- K3Mo10O30 in C2/m: LAK magnetic moment 0.02 Bohr magnetons per atom
- jamesonite (Pb4FeSb6S14): HSEsol (remark: in its own antiferromagnetic order) magnetic moment 0.00 Bohr magnetons per atom
- La4FeSb2S10 in Pbcm: PBE0 (remark: in its own antiferromagnetic order) magnetic moment 0.00 Bohr magnetons per atom
- A15 V3Sn: HSE06+D3 (remark: in its own antiferromagnetic order) magnetic moment 0.00 Bohr magnetons per atom
- manganese metasilicate clinopyroxene: revPBE (remark: in its own antiferromagnetic order) magnetic moment 0.00 Bohr magnetons per atom
- VAu2 in Cmcm: OFR2 (remark: in its own antiferromagnetic order) magnetic moment 0.00 Bohr magnetons per atom
- B2 HfRu in Pm-3m: RPBE magnetic moment 0.00 Bohr magnetons per atom
- FeSO4 in Pnma: rev-vdW-DF2 (remark: in its own antiferromagnetic order) magnetic moment 0.00 Bohr magnetons per atom
- KOs2O6 in Fd-3m: DFT-r2SCAN (remark: in its own antiferromagnetic order) magnetic moment 0.00 Bohr magnetons per atom
- jacobsite (Mn ferrite): r2SCAN0 magnetic moment 0.71 Bohr magnetons per atom [experiment: saturation moment per atom 0.657 μB (spinel)]
- wolframite-type iron(II) tungstate: r2SCAN+D3 (remark: D3 may have made this false; in its own antiferromagnetic order) magnetic moment 0.00 Bohr magnetons per atom
- Fe2GeO4 in Fd-3m: vdW-DF3-opt2 magnetic moment 1.14 Bohr magnetons per atom
- manganese aluminum oxide spinel: BEEF-vdW (remark: in its own antiferromagnetic order) magnetic moment 0.00 Bohr magnetons per atom
- Heusler Co2MnSi in Fm-3m: r2SCAN+D4 magnetic moment 1.25 Bohr magnetons per atom [experiment: saturation moment per atom 1.25 μB (Heusler L2_1, low temperature magnetometry)]
- LaIr3 in R-3m: vdW-DF-cx magnetic moment 0.00 Bohr magnetons per atom
- C15 HfV2 in Fd-3m: HSEsol (remark: in its own antiferromagnetic order) magnetic moment 0.00 Bohr magnetons per atom
- wolframite nickel(II) tungstate: vdW-DF3-opt2 (remark: in its own antiferromagnetic order) magnetic moment 0.00 Bohr magnetons per atom
- delafossite CuFeO2 in R-3m: revPBE+D3 (remark: in its own antiferromagnetic order) magnetic moment 0.00 Bohr magnetons per atom [experiment: saturation moment per atom 1.25 μB (delafossite, rhombohedral, powder, in a saturating field, 8 K, pulsed-field magnetization)]
- orthorhombic chromium monoboride: DFT (LDA) magnetic moment 0.00 Bohr magnetons per atom
- terbium orthoferrite in Pnma: DFT-PBE (remark: in its own antiferromagnetic order; 4f moments left out) magnetic moment 0.00 Bohr magnetons per atom
- orthorhombic LuFeO3 in Pnma: RPBE (remark: in its own antiferromagnetic order) magnetic moment 0.00 Bohr magnetons per atom [experiment: saturation moment per atom 0.0108 μB (orthoferrite, in a saturating field, weak ferromagnetic moment of canted antiferromagnet)]
- monoclinic chromium trichloride: HSEsol magnetic moment 0.75 Bohr magnetons per atom [experiment: CrCl3 (R-3): saturation moment per atom 0.72 μB (in a saturating field, magnetometry)]
- rock-salt niobium(IV) carbide: optB86b-vdW magnetic moment 0.00 Bohr magnetons per atom
- 2-manganese tetraphosphide in P-1: r2SCAN0 magnetic moment 0.00 Bohr magnetons per atom
- YGa in Cmcm: r2SCAN+D3 magnetic moment 0.13 Bohr magnetons per atom
- Co4Nb2O9 in P-3c1: r2SCAN0 (remark: in its own antiferromagnetic order) magnetic moment 0.00 Bohr magnetons per atom
- GaMo4S8 in F-43m: optB88-vdW magnetic moment 0.08 Bohr magnetons per atom
- MnPt in P4/mmm: SCAN (remark: in its own antiferromagnetic order) magnetic moment 0.00 Bohr magnetons per atom
- O3-LiVO2: HSEsol (remark: in its own antiferromagnetic order) magnetic moment 0.00 Bohr magnetons per atom
- BaCuB2O5 in C2: HSE06+D3 (remark: in its own antiferromagnetic order) magnetic moment 0.00 Bohr magnetons per atom
- Sr-122 in I4/mmm: AM05 magnetic moment 0.00 Bohr magnetons per atom
- rhombohedral titanium(III) fluoride in R-3c: rev-vdW-DF2 magnetic moment 0.25 Bohr magnetons per atom